- Mg3ZnCd4S8 in Pm, no. 6: PET-OMAD-S+D3(BJ) (machine-learned potential) bulk modulus 64 GPa
- Cu2SnS3 in Cc, (010) surface, 17.1 Å film: LDA (remark: doubtful: it includes the strain energy of another functional's geometry) surface energy 0.71 J/m2
- ditantalum silicide in I4/mcm, no. 140, neutral V_{Ta}, 24-atom supercell, Ta-rich conditions: r2SCAN formation energy 3.18 eV
- Li6VBr7Cl in I4mm, no. 107: rSCAN magnetic moment 0.20 μB/atom
- tungsten mononitride, (11-20)-oriented film, thickness of about 7 Å, with substitution of the outermost W by Ta: PBE calculated band gap 0.00 eV
- SnSe2O6 in Pa-3, no. 205, substitutional vanadium impurity at the Sn site, substituted fraction x = 1/4: PBE (remark: doubtful) substitution energy -1.85 eV
- w-BN in P63mc, (10-10) surface, 6.6 Å film: HSE06@PBE calculated smallest direct gap 6.001 eV [expt.: BN (hexagonal (layered), P63/mmc): smallest direct gap 6.42 eV (film, 300 K, photocurrent excitation spectroscopy)]
- nickel bromide in R-3m, no. 166, 2D sheet, 1 layer thick: LDA electron affinity 5.55 eV
- IrPt4 in I4/m: MACE-MPA-0 (machine-learned potential) shear modulus (Hill average) 76.70 GPa, Young's modulus (Hill average) 210.3 GPa, elastic constant C11 359.1 GPa, elastic constant C12 217.9 GPa, elastic constant C13 234.2 GPa, elastic constant C33 349.8 GPa
- LaYAl2O6 in I-42m, no. 121: PBEsol hole mass (harmonic mean over directions) 1.054 m_e
- Sc3InGa2N6 in Cm, no. 8, neutral V_{Sc} (site 2 of 3), supercell of 24 atoms: r2SCAN net spin moment of the cell 3 μB, largest spin moment on one atom 0.529 μB
- LaPd2Ge2 in I4/mmm: r²SCAN+D3(BJ) density of states within about 0.4 eV of the Fermi level 0.535 states/eV per atom
- CrB-type yttrium monosilicide: PBE volume 21.7 Å³/atom
- SiCO4 in P1: PBE electron effective mass 1.52 m_e
- (11-20) ThAl2 surface in P6/mmm, no. 191, t_film = 4.4 Å: BLYP density of states within about 0.2 eV of the Fermi level 1.433 states/eV per atom
- Ti2ZrCN2 in I4/mmm, no. 139: PBEsol formation energy -1.52 eV/atom
- CoPd2Ni2 in I4mm, no. 107: EAM (force field) (remark: without LO-TO splitting) highest zone-center phonon 266 cm-1
- Si4CGe3 in Amm2, no. 38, As_{Ge} (site 2 of 2), substituted fraction x = 1/12: GFN1-xTB (tight binding) density of states within about 0.4 eV of the Fermi level 0.124 states/eV per atom
- (110) chromium disilicide surface in I4/mmm, no. 139, t_film = 10.8 Å: PBEsol (remark: doubtful) density of states within about 0.2 eV of the Fermi level 0.636 states/eV per atom
- K2BrCl in P4/mmm: GW (G₀W₀@PBE) calculated band gap 7.02 eV
- vanadium dioxide, (100)-oriented film, thickness of about 9 Å, with substitution of the outermost O by S: PBE mean distance to the nearest neighbour 1.918 Å, height between the outermost atoms 9.926 Å, distance from a replaced site to the nearest atom of the rest of the film 2.263 Å
- Ti4AuZn in C2/m, no. 12: WC density of states within about 0.4 eV of the Fermi level 0.762 states/eV per atom
- Ge2Si3C3Sn2 in P3m1, no. 156, N_{C} (site 1 of 3), substituted fraction x = 1/9: PBEsol lattice constant a 3.600 Å, lattice constant c 14.81 Å, mean distance from the doped site to its nearest neighbour 1.818 Å, change in volume per atom 0.154 %
- WC-type MoN in P-6m2, (11-20) surface, 5.7 Å film: PBE work function 4.35 eV [expt.: MoN (phase not stated): work function 5.33 eV (capacitor top electrode material)]